First-principles data

formula, space group, system, functional, remark, result, experiment
hexagonal BN, -, uniaxially strained by +1.5% along [1-100], GW (G0W0 from r²SCAN), -, calculated smallest direct gap 6.493 eV, "BN (hexagonal layered, P63/mmc): smallest direct gap = 6.36 eV (film, 300 K, photocurrent excitation spectroscopy)"
HfZrSnS6, "R3, no. 146", at p = 0.5 GPa, HSE06+D3(BJ), -, calculated smallest direct gap 1.850 eV, -
Mg4SeTe3, "R3m, no. 160", -2.4% biaxial strain parallel to (0001), TASK, -, calculated smallest direct gap 4.043 eV, -
Rb2NbSeCl5, I4mm, at 2 GPa, HSE06, -, calculated smallest direct gap 2.450 eV, -
HgZn2S3, C2, -, HSE06, -, calculated smallest direct gap 2.578 eV, -
ScSbO4, "Cmmm, no. 65", "-3% biaxial strain in (010), no Poisson relaxation", r²SCAN0, -, calculated smallest direct gap 5.259 eV, -
SrPbF4, "R-3m, no. 166", -, HSE06, -, calculated smallest direct gap 6.356 eV, -
In4Al2AsP5, "P3m1, no. 156", -, HSE06, -, calculated smallest direct gap 1.523 eV; reciprocal of the direction-averaged inverse hole effective mass 0.258 m_0, -
Ba2H2O2ClBr, "P3m1, no. 156", -, r²SCAN, -, calculated smallest direct gap 5.178 eV, -
Al7P3As3Sb, "R3m, no. 160", in the Ga7P3As3Sb lattice, PBEsol, doubtful: the gap is so narrow that the bands may be crossed or inverted, calculated smallest direct gap 0.741 eV, -
BiInS3, "P2_1/m, no. 11", +1.6% biaxial strain parallel to (010), HSE06, -, calculated smallest direct gap 2.378 eV, "BiInS3 (Pnma): band gap = 1.3 eV (film, 500 nm, optical absorption)"
MgGa2GeN4, "I-42m, no. 121", -, DD-r²SCANH+SOC, -, calculated smallest direct gap 4.017 eV, -
AlB2N3, "P3m1, no. 156", at p = 3 GPa, r²SCAN, -, calculated smallest direct gap 4.874 eV, -
Ge3S5Se, "Cm, no. 8", -, SCAN+rVV10, -, calculated smallest direct gap 0.487 eV, -
antifluorite Li2O, -, +1.6% biaxial strain parallel to (110), HSE06, -, calculated smallest direct gap 6.912 eV, -
NaMgSb, "P4/nmm, no. 129", -, PBEsol, -, calculated smallest direct gap 1.121 eV, -
MgB2GeO6, "R-3, no. 148", -, r²SCAN, -, calculated smallest direct gap 5.530 eV, -
LuAlSi2O7, "C2, no. 5", -, r²SCAN, -, calculated smallest direct gap 5.600 eV, -
NaHf2N3, "P-3m1, no. 164", +0.5% biaxial strain parallel to (0001), BLYP, -, calculated smallest direct gap 2.644 eV, -
Lu2BiSbO6, "R3, no. 146", -, HSE06, -, calculated smallest direct gap 4.556 eV, -
BaO, "P6_3/mmc, no. 194", at p = 6 GPa, TASK, -, calculated smallest direct gap 3.633 eV, "BaO (NaCl type, Fm-3m) at ambient pressure: smallest direct gap = 3.98 eV (single crystal, 2 K, direct gap at X point)"
BaVN3, "Cmcm, no. 63", at p = 16 GPa, HSE06, doubtful, calculated smallest direct gap 0.409 eV, -
Ti2CN4, "P-3m1, no. 164", -, r²SCANh+SOC, -, calculated smallest direct gap 2.485 eV, -
HfSnPtSe6, "R3, no. 146", -2.4% biaxial strain parallel to (0001), r²SCAN+D3(BJ), -, calculated smallest direct gap 1.431 eV, -
BaCa2Br6, "P-31m, no. 162", "+2.4% strain along the [0001] axis, no transverse cell relaxation", DD-RSH-CAM, -, calculated smallest direct gap 7.652 eV, -
Zn2SSe, R3m, +2% biaxial strain in the (0001) plane, HSE06, -, calculated smallest direct gap 2.579 eV, -
CsKAuAs, Ama2, on the lattice of RbKAuAs, r²SCAN, -, calculated smallest direct gap 1.385 eV, -
AuGaSTe, "I2_12_12_1, no. 24", in the AgGaSTe lattice, HISS, -, calculated smallest direct gap 1.091 eV, -
BaInSiH, P3m1, on the lattice of BaInGeH, DD-RSH-CAM, -, calculated smallest direct gap 1.069 eV, -
MgS, "R3m, no. 160", -, mBJ, -, calculated smallest direct gap 5.055 eV, -
KAgTiF6, P312, -, HSE06, -, calculated smallest direct gap 4.641 eV, -
Ti2Pt2InSb, "I-42d, no. 122", -, HSE06, -, calculated smallest direct gap 1.292 eV, -